Q: What does r2SCAN+rVV10 give for zinc dihydroxide [P21, monoclinic]?
A: The magnetic moment is 0.00 μB per atom.

Task: estimate the DFT-r2SCAN result for face-centered cubic elemental potassium.
Answer: volume 76.8 Å³ per atom
Experimentally, K (Im-3m) has a volume of 72.23 Å³/atom (78 K, diffraction).

Q: What does DFT-r2SCAN give for Co3TaSi2 [P6/mmm, hexagonal]?
A: The volume is 11.9 Å³ per atom.

Q: What does DFT-r2SCAN give for Pd2KRbF6 [Pmn21, orthorhombic]?
A: The calculated least direct gap is 2.13 eV.